At the PBEsol level, tetragonal FeRuSrGe2(100) surface in I-4m2 (4.1 Å film) shows a magnetic moment of 0.48 Bohr magnetons per atom. According to HSE12s, orthorhombic CsO(110) surface in Cmce (8.0 Å film) has a calculated minimum direct energy gap of 1.991 eV. Experiment gives TaGaO4 (P2/c) a band gap of 4.61 eV (powder, diffuse reflectance). At the HSE06 level, orthorhombic TaGaO4 in Pnc2 shows a calculated widest gap in the density of states around EF of 5.120 eV and a calculated ε(lowest unoccupied) − ε(highest occupied) of 5.120 eV. According to rVV10, a neutral In interstitial in Mg6In8Ga in R-3 (30-atom cell, from the pure elements) (remark: doubtful: it includes the strain energy of another functional's geometry) has an E_f of 0.77 eV. At the r2SCAN level, orthorhombic ordered Sr0.5Ca0.5ZrO3 in Pmn2_1 shows an optical transition energy (median) of 8.862 eV and a mixing enthalpy with respect to Pnma SrZrO3 and Pnma CaZrO3 of 8.290 meV/atom. At the PBEsol+U level, Ag_Sn in cassiterite (SnO2) (1 in 8) (remark: doubtful) shows a net spin magnetic moment per cell of 0.500 Bohr magnetons and a maximum spin magnetic moment on a single atom of 0.162 Bohr magnetons. At the r2SCAN level, triclinic Zn2Si33C35 in P1 (middle pair) shows a closest separation of the Zn atom pair of 4.356 Å. According to r2SCAN, Ag_Au (next to 2 Au and 10 Cu) in orthorhombic Cu13Au3 in Amm2 (1 in 6) has an a-axis lattice constant of 7.272 Å, a unit-cell parameter b of 7.428 Å, a unit cell dimension c of 7.504 Å, a doped-site bond distance d_avg, averaged over the 12 nearest neighbours of 2.655 Å and a volumetric strain based on volume per atom of -0.167 %. According to PBEsol+DMFT, a (100) film of VRhAs (about 12 Å thick) has a highest long-lived on-site d-electron moment in the paramagnetic (PM) phase of 1.033 Bohr magnetons, an instantaneous d-shell moment (maximum over sites) of 2.150 Bohr magnetons and an effective mass enhancement of 1.730. According to r2SCAN, La4AsTe3 in I4/mmm has an a-axis lattice constant of 6.425 Å and a unit cell dimension c of 12.85 Å. According to optB86b-vdW, In_Zn (site 2 of 3) in monoclinic SnZn5Y6 in C2/m (1 in 10) has a near-Fermi-level density of states (DOS, window half-width ≈ 0.4 eV) of 0.742 states/eV per atom. According to PBEsol, orthorhombic CrWO4(010) surface in Cmmm (6.7 Å film) (remark: not the ground state) has a magnetic moment of 0.61 Bohr magnetons per atom. According to r2SCAN+SOC, monoclinic Ga2Zr4BC in P2/m has a near-Fermi-level density of states (DOS, window half-width ≈ 0.4 eV) of 0.454 states/eV per atom. At the BLYP level, hexagonal ordered Li3As0.5Sb0.5(11-20) surface in P-6m2 (9.0 Å film) shows an ionisation energy of 3.44 eV. At the r2SCAN level, trigonal InBaGe(11-20) surface in P3m1 (6.8 Å film) shows a surface energy of 0.64 J m⁻². According to r2SCAN, cubic MoW2Nb(110) surface in Fm-3m (11.2 Å film) has a mean nearest-neighbor separation of 2.706 Å, a slab thickness d between the centres of the outermost atoms of 9.120 Å and a minimum distance between any two atoms of 2.680 Å.